DFT results

r2SCAN predicts that HgGa2Te4 (I-42m) has an electronic permittivity by r2SCAN of 10.40.
r2SCAN predicts that Cu2B2SeS3 (C2) has an electronic permittivity by r2SCAN of 8.08.
r2SCAN predicts that Zn2TeSe (R3m, no. 160) has an electronic permittivity by r2SCAN of 7.24.
r2SCAN predicts that the zinc beryllium oxide Zn2BeO3 (Imm2, no. 44) has an electronic permittivity by r2SCAN of 3.77.
r2SCAN predicts that ThGeO4 (I41/a) has an electronic permittivity by r2SCAN of 4.11.
r2SCAN predicts that the magnesium mercury sulfide MgHgS2 (I-42d, no. 122) has an electronic permittivity by r2SCAN of 5.49.
r2SCAN predicts that Cd2AuAlSe4 (I-42m) has an electronic permittivity by r2SCAN of 7.49.
As measured, As2Se3 (phase not stated) has an electronic permittivity of 10.5 (along a, 300 K). r2SCAN gives monoclinic As2Se3 (P21/c) an electronic permittivity by r2SCAN of 9.02.
r2SCAN predicts that the calcium oxide CaO3 (Aea2, no. 41) has an electronic permittivity by r2SCAN of 3.01.
r2SCAN predicts that the potassium silver hafnium telluride KAgHfTe3 (P21/m, no. 11) has an electronic permittivity by r2SCAN of 8.91.
r2SCAN gives GeSi2S6 (C2/c) an electronic permittivity by r2SCAN of 5.18.
r2SCAN gives Sb2OF8 (P2/c) an electronic permittivity by r2SCAN of 2.34.
r2SCAN gives BiNbO4 (Pnna) an electronic permittivity by r2SCAN of 5.65.
r2SCAN gives As2TeSe2 (C2/m, no. 12) an electronic permittivity by r2SCAN of 14.20.
r2SCAN predicts that cadmium diphosphate (C2/c, no. 15) has an electronic permittivity by r2SCAN of 3.02.
r2SCAN gives Ba2SrSeO6 (Fm-3m, no. 225) an electronic permittivity by r2SCAN of 3.82.
r2SCAN predicts that Cu2InGaTe4 (I-4) has an electronic permittivity by r2SCAN of 11.75.
r2SCAN gives Ru2SeS3 (P21, no. 4) an electronic permittivity by r2SCAN of 14.99.
r2SCAN predicts that Na2CuP (Cmcm) has an electronic permittivity by r2SCAN of 8.77.
r2SCAN gives ZnGa2GeN4 (Pmn21, no. 31) an electronic permittivity by r2SCAN of 5.49.
r2SCAN gives the mercury cadmium telluride HgCd2Te3 (P3m1, no. 156) an electronic permittivity by r2SCAN of 9.65.
When Bi4Ge3O12 (I-43d) is measured, the electronic permittivity is 4.335 (cubic eulytite, single crystal, 300 K, IR reflectivity). r2SCAN predicts that BGO (bismuth orthogermanate) has an electronic permittivity by r2SCAN of 4.20.
r2SCAN gives Zn2Sn2SbP3 (C2, no. 5) an electronic permittivity by r2SCAN of 12.34.
r2SCAN predicts that the hafnium titanium oxide HfTi3O8 (P-1, no. 2) has an electronic permittivity by r2SCAN of 6.22.